Simulation summary

Ag₂HgSiTe₄ (space group Pmn2₁, #31) | hybrid DFT (HSE06) | calculated band gap: 0.79 eV
AuK₃Si₄ (space group Pmmn, #59) | DFT (PBE) | volume: 29.9 Å³/atom
LiSrLa2AsS3 (space group Pmn21) | hybrid DFT (HSE06) | calculated band gap: 0.94 eV
ThPb (space group P-6m2) | DFT (r2SCAN) | volume: 35.7 Å³/atom [expt.: ThPb (I41/amd): volume 29.15 Å³/atom (diffraction)]
Ba₂S₃ (space group I4₁md, #109) | hybrid DFT (HSE06) | calculated band gap: 2.61 eV
AsTiZr (space group P6̄2m, #189) | DFT (PBEsol) | volume: 17.2 Å³/atom
ordered GeTe₀.₂₅Se₀.₇₅ (space group P3m1, #156) | r2SCAN+D4 | formation energy: -0.18 eV/atom
NaMnO2 (space group Cmc21), double counting: following, kelvin: 600 | PBEsol+DMFT at 600 K | magnetic ions' share of the states at the poorer edge of the gap by DMFT, taken as 0 if there is no gap or a wide band sets it: 59 %
OsSb₂ (space group Pa3̄, #205) | DFT (PBE) | formation energy: 0.30 eV/atom [expt.: OsSb2 (Pnnm): formation enthalpy -22.2 kJ/mol (powder, high-temperature direct synthesis calorimetry)]
B₄CrNb (space group P6/mmm, #191), spin-unpolarized | DFT (r2SCAN) | shear modulus: 201 GPa | Young's modulus: 494 GPa
O₄PbS (space group I4̄2m, #121) | r2SCANh | magnetic moment: 0.00 μB/atom
IrLiTe₄ (space group P2₁/c, #14) | DFT (r2SCAN) | volume: 24.8 Å³/atom